Calculated properties

Task: estimate the PBE result for MgZnPI (space group P3m1).
Answer: calculated band gap Eg 0.85 eV

In the lab, Cs2PbSnI6 (alloy, Pnma) shows a band gap of 1.35 eV (film, optical absorption onset).
Task: estimate the HSE06@PBE result for Cs2PbSnI6 (space group Pmc21) ((001) in-plane biaxial strain of -0.75%).
Answer: calculated band gap Eg 2.69 eV